Calculated properties

Calculations on a Zr-for-Sc substitution in a sheet of InS₃Sc (sublattice concentration 1/4) with r2SCAN meta-GGA yield a theoretical maximum gap around the Fermi energy of 1.863 eV and a theoretical gap between the highest occupied and lowest unoccupied levels of 0.000 eV.

With GGA-PBEsol, we obtain for a P-for-Se substitution (2-fold site) in Ge₂Na₂Se₆Zn in Fmmm (sublattice concentration 1/24) (remark: doubtful: the moment doesn't fit the electron count, so bands are partly filled on this k-mesh) a theoretical maximum gap around the Fermi energy of 0.934 eV and a theoretical gap between the highest occupied and lowest unoccupied levels of 0.000 eV. In the lab, undoped Ge2Na2Se6Zn (tetragonal) shows a band gap of 2.36 eV.

With r2SCAN+SOC, we obtain for AgCd₂InS₄ in Cm a theoretical maximum gap around the Fermi energy of 0.578 eV and a theoretical gap between the highest occupied and lowest unoccupied levels of 0.578 eV.

With DD-RSH-CAM, we obtain for C₄CoLiO₄ in P4̄3m a theoretical maximum gap around the Fermi energy of 7.460 eV and a theoretical gap between the highest occupied and lowest unoccupied levels of 7.460 eV.

Calculations on a neutral Ga interstitial in B₂Ga₂O₇Sr in Cmcm (simulation box of 48 atoms) with HSE06 hybrid DFT yield a theoretical maximum gap around the Fermi energy of 2.187 eV, a theoretical gap between the highest occupied and lowest unoccupied levels of 1.414 eV, a net spin magnetic moment per cell of 1 μB and a largest local spin magnetic moment μ_spin of 0.138 μB.

Calculations on neutral antisite Al on the P sublattice (site 2 of 4) in AlGa₅P₆ in Pmm2 (simulation box of 24 atoms) with HISS (remark: doubtful: the moment doesn't fit the electron count, so bands are partly filled on this k-mesh) yield a theoretical maximum gap around the Fermi energy of 0.412 eV, a theoretical gap between the highest occupied and lowest unoccupied levels of 0.000 eV, a net spin magnetic moment per cell of 1.5 μB and a largest local spin magnetic moment μ_spin of 0.233 μB.

Calculations on an As-for-P substitution in BaMg₂O₈P₂ in R3̄ (12.5% As substitution) with HISS+SOC yield a theoretical maximum gap around the Fermi energy of 8.226 eV and a theoretical gap between the highest occupied and lowest unoccupied levels of 8.226 eV.

Calculations on O substituting for H in a sheet of LuHCl (1 in 8) with HSE06 hybrid DFT yield a theoretical maximum gap around the Fermi energy of 3.345 eV and a theoretical gap between the highest occupied and lowest unoccupied levels of 0.000 eV.

Calculations on Sb substituting for Se (site 6 of 6) in W2Se3Te in P1 (1 in 12) with HSE06+D3(BJ) yield a theoretical maximum gap around the Fermi energy of 0.886 eV and a theoretical gap between the highest occupied and lowest unoccupied levels of 0.000 eV.

With sX-LDA, we obtain for a neutral O vacancy (site 1 of 4) in σ-Ni2P2O7 in P21/c (44-atom cell) (remark: not the ground state) a theoretical maximum gap around the Fermi energy of 6.148 eV, a theoretical gap between the highest occupied and lowest unoccupied levels of 6.148 eV, a net spin magnetic moment per cell of 16 μB and a largest local spin magnetic moment μ_spin of 1.847 μB.

Calculations on neutral antisite Ge on the Sn sublattice in GeSi₄Sn in I4̄m2 (simulation box of 30 atoms) with HSE06 hybrid DFT yield a theoretical maximum gap around the Fermi energy of 0.916 eV and a theoretical gap between the highest occupied and lowest unoccupied levels of 0.916 eV.

With HSE06 hybrid DFT, we obtain for AlN₆Sc₃Y₂ in C2 a theoretical maximum gap around the Fermi energy of 1.320 eV and a theoretical gap between the highest occupied and lowest unoccupied levels of 1.320 eV.

Calculations on Nb substituting for Hf in a sheet of HfS2 (1 in 16) with GGA-PBEsol yield a theoretical maximum gap around the Fermi energy of 0.745 eV and a theoretical gap between the highest occupied and lowest unoccupied levels of 0.000 eV.

With HSE06 hybrid DFT, we obtain for an I-for-S substitution (site 2 of 4) in MgS₄Se₄Zn₇ in Cm (sublattice concentration 1/8) a theoretical maximum gap around the Fermi energy of 2.516 eV and a theoretical gap between the highest occupied and lowest unoccupied levels of 0.000 eV.

Calculations on Ti substituting for V in K3VO8 in I-42m (1 in 4) with HSE06 hybrid DFT (remark: doubtful) yield a theoretical maximum gap around the Fermi energy of 2.170 eV.

Calculations on CdZnSeTe in P1 with BEEF-vdW yield a theoretical maximum gap around the Fermi energy of 0.589 eV and a theoretical gap between the highest occupied and lowest unoccupied levels of 0.589 eV.

With HSEsol, we obtain for a Fe-for-Mg substitution in AgAlMg₂S₄ in I4̄2m (sublattice concentration 1/16) a theoretical maximum gap around the Fermi energy of 3.170 eV, a theoretical gap between the highest occupied and lowest unoccupied levels of 3.170 eV, a net spin magnetic moment per cell of 4 μB and a largest local spin magnetic moment μ_spin of 3.533 μB.

With DD-r2SCANH, we obtain for Ga4P3As in Pm a theoretical maximum gap around the Fermi energy of 2.237 eV and a theoretical gap between the highest occupied and lowest unoccupied levels of 2.237 eV. Experiment gives GaP0.75As0.25 (alloy, F-43m) a band gap of 2.12 eV (300 K, indirect, single-crystal epitaxial film, optical measurement).

With HSE06 hybrid DFT, we obtain for a Ge-for-As substitution (site 1 of 2) in AgAs₅Ba₈ in I4̄ (5% Ge substitution) (remark: doubtful) a theoretical maximum gap around the Fermi energy of 0.764 eV.

With HSE06+D3(BJ), we obtain for HfSnSSe3 in P2/m a theoretical maximum gap around the Fermi energy of 0.218 eV and a theoretical gap between the highest occupied and lowest unoccupied levels of 0.218 eV.

Calculations on a neutral O interstitial in perovskite LaNO₂Zr (simulation box of 40 atoms) with HSE06 hybrid DFT yield a theoretical maximum gap around the Fermi energy of 2.964 eV and a theoretical gap between the highest occupied and lowest unoccupied levels of 2.964 eV. When undoped LaNO2Zr (Pnma) is measured, the band gap is 2.8 eV.

With HSE06 hybrid DFT, we obtain for a Si-for-Cu substitution in stannite-type Cu₂HgSe₄Sn (sublattice concentration 1/8) a theoretical maximum gap around the Fermi energy of 0.349 eV and a theoretical gap between the highest occupied and lowest unoccupied levels of 0.000 eV. Experimentally, undoped Cu2HgSe4Sn (stannite, I-42m) has a band gap of 0.17 eV (300 K, direct).

With GGA-PBEsol, we obtain for a neutral missing Cd atom (site 2 of 8) in Cd₂SSe in R3m (simulation box of 48 atoms) (remark: doubtful) a theoretical maximum gap around the Fermi energy of 0.463 eV.

Calculations on a C-for-O substitution (site 2 of 4) in mcbirneyite (copper(II) orthovanadate) (sublattice concentration 1/16) with B3LYP (remark: doubtful) yield a theoretical maximum gap around the Fermi energy of 1.776 eV. In the lab, undoped Cu3V2O8 (P-1) shows a band gap of 2.18 eV (powder, diffuse reflectance).